DFT results

Au2AgIn [Pmm2, No. 25] | DFT (PBE) | ΔE_f -0.1 eV per atom
Zn3SeTe2 [I-4m2] | MACE-MPA-0 (machine-learned potential) | compression modulus 48 GPa
SnSiO4 [I-4], +1% biaxial strain in the (110) plane | DFT (PBEsol) (remark: without LO-TO splitting) | highest phonon wavenumber at q = 0 (without LO–TO splitting) 940 cm^-1
AuBiCl4 [C2/m, No. 12] | PBE+D3(BJ) | average volume per atom 29 A^3/atom
bazirite (BaZrSi3O9), -4.5% biaxial strain in the (0001) plane | HSE06 hybrid DFT | computed energy band gap 6.8 eV
Al3NbC4 [Cmmm, No. 65] | DFT (PBE) | ΔE_f 0.2 eV per atom
Li2MnGaO4 [C2] | PBE+U | highest spin moment of any atom 3.850 μ_B
cubic BaSnO3 | r2SCAN meta-GGA | average volume per atom 14 A^3/atom; vs experimental value: volume 13.87 Å³/atom (diffraction)
tetragonal Tl2Ba2CuO6, +1.5% biaxial strain in the (100) plane | DFT (PBE) | c lattice constant 24.16 Å | ρ 7.574 g cm⁻³ | avg. NN distance r_NN 2.144 Å | shortest O–X distance (X in the first shell) 1.931 Å | maximum first-shell O–neighbour separation r_max 2.073 Å | ε_zz (z normal to the (100) plane) -1.073 %; vs experimental value: unstrained Tl2Ba2CuO6 (I4/mmm): a = 3.859, c = 23.127 Å, density 8.06 g/cm³
CoVO4 [Cmmm, No. 65], +2% biaxial strain in the (100) plane | MACE-MPA-0 (machine-learned potential) | average volume per atom 11 A^3/atom
PbFI, atomically thin sheet, +1.5% biaxial strain in its plane | vdW-DF-cx (remark: without LO-TO splitting) | highest phonon wavenumber at q = 0 (without LO–TO splitting) 333 cm^-1
Zr3SiO8 [P2/m, No. 10] | GW (G0W0 from PBE) | computed energy band gap 4.3 eV
Ba2NF [P-3m1, No. 164] | DFT (PBE) | lowest q = 0 optical phonon frequency ν_opt (minus sign if imaginary) 73.69 cm^-1 | mean clamped-ion dielectric constant 5.706 | mean long-wavelength refractive index 2.389
TaMoS4, atomically thin sheet | optB86b-vdW | electron work function 6.1 eV
Te2Se7 [P1], at 2 GPa | PET-OMAD-S (machine-learned potential) | average volume per atom 24 A^3/atom
ZrO2 [Pca21] | r²SCAN+rVV10 | harmonic mean of the directional hole effective masses 1.998 m₀